PBEsol gives BaAu₂Al₂ [No. 129] a V/N of 22.2 Å^3/atom.
PBEsol gives InGaO₃ [No. 169] (-2% [0001] uniaxial strain) a V/N of 15.8 Å^3/atom. Measurements on unstrained InGaO3 (P63/mmc) find a volume of 11.42 Å³/atom (diffraction).
PBEsol gives BaMgAgGa [No. 160] (+1.2% [0001] uniaxial strain) a V/N of 27.6 Å^3/atom.
PBEsol predicts that Hf₂Nb₂Ge₃ [No. 166] has a V/N of 19.0 Å^3/atom.
MACE-MPA-0 (machine-learned potential) gives Mn3CoRuGe3 [P6322] a V/N of 13.7 Å^3/atom.
LDA gives BaSrLi₂S₂F₂ [No. 99] a V/N of 17.5 Å^3/atom.
PBEsol predicts that Zr₂PdAg₃Al₂ [No. 156] has a V/N of 17.8 Å^3/atom.
PBEsol predicts that CoNi₃Al₄ [No. 47] (under biaxial strain of -1% in the (100) plane) has a V/N of 11.5 Å^3/atom.
MACE-MPA-0 (machine-learned potential) predicts that V₅Mo [No. 164] has a V/N of 13.7 Å^3/atom.
PET-MAD-S 1.6 (machine-learned potential) gives Co₂AgCuAl₆ [No. 156] (under an applied pressure of 3 GPa) a V/N of 14.3 Å^3/atom.
r2SCAN gives Sc2HfZr3Al6 [C2] a V/N of 19.1 Å^3/atom.
PBEsol predicts that SrCuMnGe₂ [No. 119] (+2% [001] uniaxial strain) has a V/N of 18.6 Å^3/atom.
PBEsol predicts that Zn₂VSe₄ [No. 82] (under biaxial strain of +2.4% in the (001) plane) has a V/N of 23.6 Å^3/atom.
LDA predicts that lead metagermanate (PbGeO₃) [No. 59] has a V/N of 13.0 Å^3/atom. When PbGeO3 (R-3) is measured, the volume is 17.08 Å³/atom (293 K, diffraction).
Stillinger-Weber (force field) gives Cd4Zn4Se7Te [P3m1] a V/N of 25.7 Å^3/atom.
optB88-vdW predicts that fcc tungsten has a V/N of 16.4 Å^3/atom. Measurements on W (Im-3m) find a volume of 15.85 Å³/atom (298 K, diffraction).
r2SCAN+rVV10 gives AlB₃N₃P [No. 187] a V/N of 14.0 Å^3/atom.
r2SCAN+rVV10 predicts that PtS₂F₂ [No. 12] (under an applied pressure of 1.5 GPa) has a V/N of 17.7 Å^3/atom.
PBEsol gives Cd4Hf3SnO12 [P-1] (+3% uniaxial strain along [001]) a V/N of 12.4 Å^3/atom.
HSE06+D3 predicts that Sc2H2FBr3 [P3m1] has a V/N of 17.3 Å^3/atom.
PBEsol gives neptunium trifluoride (NpF₃) [No. 194] a V/N of 13.0 Å^3/atom.
LDA gives Sb [Im-3m] a V/N of 25.5 Å^3/atom. Measurements on Sb (R-3m) find a volume of 30.20 Å³/atom (diffraction).
HSE06 gives NiCuIn₂ [No. 187] a V/N of 17.2 Å^3/atom.
PBEsol gives HfZrTiSiSe₈ [No. 82] a V/N of 21.9 Å^3/atom.
r2SCAN gives dimanganese nitride (Mn₂N) [No. 60] (ISPIN = 1) a V/N of 9.0 Å^3/atom.
rev-vdW-DF2 gives Mo₆IrRh [No. 200] a V/N of 15.3 Å^3/atom.
SevenNet-l3i5 (machine-learned potential) gives Ni₅Si [No. 12] a V/N of 10.7 Å^3/atom.
rev-vdW-DF2 predicts that chlorotrifluoromethane (CClF₃) [No. 36] (remark: doubtful: two programs disagree under rev-vdW-DF2) has a V/N of 15.6 Å^3/atom.
PET-OMat-S (machine-learned potential) gives Cu2CrGeSe4 [I-42m] a V/N of 22.6 Å^3/atom.
PBEsol predicts that CsRbO₂ [No. 5] (C2 site ordering, fraction of unlike pairs = 62%) has a V/N of 23.5 Å^3/atom.
HSE06 gives UWB₄ [No. 65] (under biaxial strain of +1% in the (001) plane) (remark: doubtful) a V/N of 10.7 Å^3/atom.
r2SCAN predicts that cubic cesium cadmium chloride [No. 221] has a V/N of 29.1 Å^3/atom. As measured, it has a volume of 28.12 Å³/atom (diffraction).